DFT results

At the DFT (PBEsol) level, Mg2GeO4 (magnesium orthogermanate) (space group No. 55) (remark: without LO-TO splitting) shows a maximum zone-center phonon frequency (no LO-TO splitting) of 692 cm-1. Experiment gives Mg2GeO4 (Fd-3m) a highest zone-centre phonon of 777 cm⁻¹ (powder, Raman).
At the DFT (PBEsol) level, Nb2CuC MAX phase (remark: without LO-TO splitting) shows a maximum zone-center phonon frequency (no LO-TO splitting) of 657 cm-1.
At the PET-OMat-S (machine-learned potential) level, Sc3CuZn3Si2 (space group No. 189) (remark: without LO-TO splitting) shows a maximum zone-center phonon frequency (no LO-TO splitting) of 326 cm-1.
At the DFT (PBEsol) level, In2SnS (space group I-42d) (remark: without LO-TO splitting) shows a maximum zone-center phonon frequency (no LO-TO splitting) of 227 cm-1.